First-principles data

When S substituting for As in Mg2AsBr (R3m) (25% S) is calculated with DFT-PBEsol, the a-axis length is 4.336 angstrom, the unit-cell edge length c is 20.67 angstrom, the average nearest-neighbor distance at the 4-coordinate dopant site is 2.498 angstrom and the relative variation of the volume per atom is -1.089 %. We ran PBE+D3(BJ) on antimony incorporated on the platinum sublattice (next to 2 S and 4 Se) in PtSSe (C2/m, monoclinic) (Sb doping level: 25%) and found that its a-axis length is 12.06 angstrom, its lattice parameter b is 3.671 angstrom, its unit-cell edge length c is 6.370 angstrom, its average nearest-neighbor distance at the 6-coordinate dopant site is 2.658 angstrom and its relative variation of the volume per atom is 7.689 %. When yttrium incorporated on the scandium sublattice in scandium monotelluride (P63/mmc, hexagonal) (Y doping level: 25%) is calculated with DFT-r2SCAN, the a-axis length is 4.178 angstrom, the unit-cell edge length c is 14.01 angstrom, the average nearest-neighbor distance at the 6-coordinate dopant site is 3.074 angstrom and the relative variation of the volume per atom is 3.766 %. When a sheet of Zr2TeSSe2 is calculated with DFT-PBE, the a-axis length is 3.800 angstrom, the mean NN distance is 2.666 angstrom, the geometric thickness (center to center of the outermost atoms) is 3.504 angstrom, the average distance between S and its 3 nearest neighbours is 2.565 angstrom and the average distance between Te and its 3 nearest neighbours is 2.937 angstrom. When Ta3NbN4O4 (Cm, monoclinic) is calculated with DFT-r2SCAN, the a-axis length is 13.05 angstrom, the lattice parameter b is 3.858 angstrom and the unit-cell edge length c is 6.731 angstrom. We ran rev-vdW-DF2 on indium(I) iodide (Cmcm, orthorhombic) and found that its a-axis length is 4.789 angstrom, its lattice parameter b is 12.79 angstrom and its unit-cell edge length c is 4.835 angstrom. Experimentally, InI (Cmcm) has a = 4.75, b = 12.76, c = 4.91 Å (diffraction, on the paper's own axes). We ran DFT-PBEsol on Ge substituting for P in wurtzite AlP (P63mc) (1 in 18) and found that its a-axis length is 3.867 angstrom, its unit-cell edge length c is 6.397 angstrom, its average nearest-neighbor distance at the 4-coordinate dopant site is 2.449 angstrom and its relative variation of the volume per atom is 0.852 %. We ran DFT-PBEsol on Y4InN5 (Immm, orthorhombic) and found that its a-axis length is 3.412 angstrom, its lattice parameter b is 4.831 angstrom, its unit-cell edge length c is 16.89 angstrom, its theoretical density is 6.446 g/cm³, its mean NN distance is 2.390 angstrom and its shortest interatomic contact is 2.375 angstrom.